A vanadium-for-Mo substitution (site 2 of 2) in W2Mo2SSe7 [Cm] (dopant: V, 12.5%) was studied in PBE+D3(BJ), where its cell parameter a equals 25.76 Å, its lattice parameter b equals 3.269 Å, its lattice parameter c equals 5.655 Å, its mean distance between the dopant and its 6 nearest neighbours equals 2.470 Å and its atomic volume change ΔΩ/Ω0 equals -0.679 %.
Within DFT (PBE), Ag [Fm-3m] is found to have an atomic volume of 17.8 Å³ per atom. Measurements on it find a volume of 17.06 Å³/atom (diffraction).
The (010) surface of In3Al2As4Sb [Cm] (6.4 Å film) was studied in HSE06+D3(BJ), where its ionization energy equals 5.43 eV.
Within r2SCAN+rVV10, full-Heusler VMn2Al (remark: doubtful) is found to have a magnetization M of 0.96 μB per atom. As measured, it has a saturation moment per atom of 0.5 μB (L2_1 Heusler).
LiVF3 [R3c] was studied in PBEsol+U (remark: doubtful), where its orientationally averaged effective hole mass (harmonic average) equals 4.577 mₑ.
a (100)-oriented Nb2CN surface [Imm2] (film thickness 6.0 Å) was studied in r2SCAN meta-GGA (remark: doubtful: it includes the strain energy of another functional's geometry), where its γ_surf equals 2.84 J/m2.
Within PW91, a thin (010)-oriented layer of HfNi (roughly 15 angstroms thick) is found to have a work function φ of 3.86 eV.
Within WC, InGa2As3 [Imm2] is found to have a calculated E_gap of 0.00 eV.
Within DFT (PBEsol), a neutral Si-site vacancy (6-fold site) in NbReSi [P31m] (simulation box of 27 atoms) is found to have a near-Fermi-level density of states (DOS, window half-width ≈ 0.4 eV) of 0.398 states/eV per atom.
A neutral Al-on-Ga antisite defect (site 5 of 5) in Ga5Al3N8 [P3m1] (48-atom simulation cell, with respect to the elemental phases) was studied in r2SCAN+rVV10, where its E_form equals -1.95 eV.
Within DFT (PBEsol), a Nb-for-Zr substitution in t-ZrO2 (1/8 substitution) is found to have a M_tot per cell of 1 μ_B.
Within DFT (PBEsol), Hg2PBr [R3m] is found to have a formation energy of -0.16 eV per atom.
Within DFT (PBE), β-tin Si [I41/amd] is found to have a near-Fermi-level density of states (DOS, window half-width ≈ 0.2 eV) of 0.351 states/eV per atom and a Fermi velocity averaged over the Fermi surface of 12.61 10⁵ m/s.
Within DFT (PBEsol), Ga2Al3As4Sb [R3m] is found to have a cell parameter a of 4.078 Å, a lattice parameter c of 49.90 Å, a density of 4.448 g/cm^3, a mean nearest-neighbour (NN) spacing of 2.473 Å and a shortest nearest-neighbor distance of 2.448 Å.
A nanosheet of SnPtSe2S2 was studied in r2SCAN meta-GGA, where its formation energy equals -0.47 eV per atom.
HfO2 [P4_2/nmc] was studied in DFT (PBEsol), where its calculated E_gap equals 4.59 eV. Experimentally, HfO2 (monoclinic, P21/c) has a band gap of 5.7 eV.
a (110)-oriented CsCl-type RuSi surface (film thickness 8.2 Å) was studied in optB88-vdW, where its work function φ equals 5.26 eV.
a (11-20)-oriented δ1-MoN surface (film thickness 8.6 Å) was studied in DFT (PBEsol), where its work function φ equals 4.42 eV. Experiment gives MoN (phase not stated) a work function of 5.33 eV (capacitor top electrode material).
Within DFT (PBE), a S-for-N substitution (site 2 of 3) in Hf2Ti4C3N3 [C2] (1/9 substitution) is found to have an energy of substitution of 1.86 eV.
a (010)-oriented CoFe surface [P2_1/m] (film thickness 12.0 Å) was studied in EAM (force field), where its γ_surf equals 1.78 J/m2.
An I-for-Te substitution (next to 2 Ga) in AlGaS2Te [Imm2] (1/6 substitution) was studied in MACE-MPA-0 (machine-learned potential), where its energy of substitution equals 0.45 eV.
Within r2SCAN meta-GGA, a neutral Ge-site vacancy in Si2CGe [R3m] (28-atom simulation cell, with respect to the elemental phases) (remark: doubtful: it includes the strain energy of another functional's geometry) is found to have an E_form of -2.86 eV.
Within RPBE, a neutral S-site vacancy in a sheet of HfSTe (simulation box of 36 atoms) (remark: doubtful) is found to have a work function φ of 4.31 eV.
Co2NiAl3 [P-3m1] was studied in DFT (PBE), where its cell parameter a equals 4.060 Å and its lattice parameter c equals 4.972 Å.
a (11-20)-oriented InAlO3 surface [R3m] (film thickness 9.8 Å) was studied in r2SCAN meta-GGA (remark: doubtful: it includes the strain energy of another functional's geometry), where its γ_surf equals 1.49 J/m2.
NbSn3S8 [P-3m1] was studied in vdW-DF-C09 (remark: without LO-TO splitting), where its maximum zone-center phonon frequency (no LO-TO splitting) equals 335 cm⁻¹.
a (100)-oriented ZrTiGeSi3 surface [C2] (film thickness 6.5 Å) was studied in DFT (PBE), where its calculated E_gap equals 0.00 eV.
Within PBEsol+D3(BJ), a nanosheet of Hf2S3Se [Cm] (thickness of 3 layers) is found to have a calculated Eg^dir of 0.537 eV.
a (010)-oriented CoPtSi2 surface [Pmc2_1] (film thickness 11.8 Å) was studied in DFT (PBEsol), where its work function φ equals 4.80 eV.
Within DFT (PBEsol), the (110) surface of rock-salt AgCl [Fm-3m] (9.6 Å film) is found to have an ionization energy of 5.46 eV. Measurements on AgCl (Fm-3m) find an ionisation energy of 6 eV (photoemission threshold).
Within DFT (PBE), the (110) surface of chalcopyrite CuInS2 [I-42d] (7.9 Å film) is found to have an ionization energy of 5.08 eV. Measurements on CuInS2 (I-42d) find an ionisation energy of 5.05 eV.
Within rev-vdW-DF2, a neutral N-on-P antisite defect in Ga4PN3 [P-43m] (simulation box of 64 atoms) is found to have a calculated energy of the lowest unoccupied state relative to the highest occupied state of 0.000 eV.